Computed values

RaPtF₆ in R3̄, no. 148 / r2SCAN+rVV10 / atomic volume: 14.6 Å³/atom
germanium(II) fluoride (GeF₂) in I4̄, no. 82 / r2SCAN+rVV10 / atomic volume: 15.7 Å³/atom [expt.: GeF2 (P212121): volume 16.73 Å³/atom (diffraction)]
CdBrF in Imma / HSE06 / calculated min. direct gap: 3.78 eV
K2Be2O3 in P21/c / DD-r2SCANH / calculated band gap: 7.57 eV
ScCo₂B₂ in I4/mmm, no. 139 / r2SCAN / ΔHf: -0.56 eV atom⁻¹
Ba₂LaBiO₆ in I4/m, no. 87 / r2SCAN / ΔHf: -2.60 eV atom⁻¹
FeNi in Pm-3m / r2SCAN / calculated band gap: 0.00 eV
LiV3O4 in Pm-3m / r2SCAN+U / atomic volume: 9.3 Å³/atom
MgMn₆Ge₆ in P6/mmm, no. 191 / PBE / magnetization M: 0.93 Bohr magnetons per atom [expt.: saturation moment per atom 0.9385 μB (polycrystal, in a saturating field, 5 K, magnetisation at 9 T)]
calcium diiodide (CaI₂) in I4₁/amd, no. 141 / r2SCAN+rVV10 / density: 3.94 g/cc / formation energy ΔEcp relative to the most competing phases: 57 meV/atom / cohesive energy per atom: 3.50 eV atom⁻¹ [expt.: CaI2 (P-3m1): density 3.956 g/cm³, cohesive energy 221.3 kcal/mol]
RbSbSe₂ in R3̄m, no. 166 / r2SCAN / magnetization M: 0.00 Bohr magnetons per atom
MgOsSi in P4/nmm, no. 129, no spin / r2SCAN / density: 8.00 g/cc / cohesive energy per atom: 5.15 eV atom⁻¹ / total density of states (TDOS) at EF: 0.32 per eV per atom
HgGa₂O₂Se₂ in P2₁, no. 4 / r2SCAN / calculated band gap: 0.79 eV
RaBa₂Cl₆ in I4/mmm, no. 139 / r2SCAN0 / calculated band gap: 7.72 eV
YCoB4 in Cmmm / r2SCAN / density: 5.58 g/cc
Li₂Y₂Co₁₅ in R3̄m, no. 166 / r2SCAN / largest local moment: 1.90 μ_B / saturation magnetisation μ_0M_s: 1.18 T / spin polarization ratio at the Fermi energy (absolute value): 58 % / energy change from FM to the most stable non-FM ordering: 111 meV per magnetic atom
rhombohedral Th₂Co₁₇ / r2SCAN / largest local moment: 1.91 μ_B / saturation magnetisation μ_0M_s: 1.27 T / spin polarization ratio at the Fermi energy (absolute value): 69 % / energy change from FM to the most stable non-FM ordering: 95 meV per magnetic atom [expt.: saturation moment per atom 1.27 μB (Th2Zn17 type, 0 K)]
Ti₅S₈ in P3̄m1, no. 164, no spin / r2SCAN / calculated band gap: 0.00 eV
LiTiF₄ in I4₁md, no. 109 / r2SCAN+rVV10 / density: 3.28 g/cc / formation energy ΔEcp relative to the most competing phases: 22 meV/atom / cohesive energy per atom: 5.19 eV atom⁻¹
WNiP in P6̄2m, no. 189 / r2SCAN / magnetization M: 0.00 Bohr magnetons per atom
La₂CoCrO₆ in P2₁/c, no. 14 / r2SCAN / magnetization M: 0.30 Bohr magnetons per atom
LaPt₂Al in Pnma, no. 62 / r2SCAN / density: 11.58 g/cc / formation energy ΔEcp relative to the most competing phases: 42 meV/atom / cohesive energy per atom: 5.91 eV atom⁻¹ / total density of states (TDOS) at EF: 0.39 per eV per atom
Mn₃BiSb in P6̄m2, no. 187 / r2SCAN / atomic volume: 21.2 Å³/atom
AgYTe₂ in P3m1, no. 156 / HSE06 / calculated band gap: 1.72 eV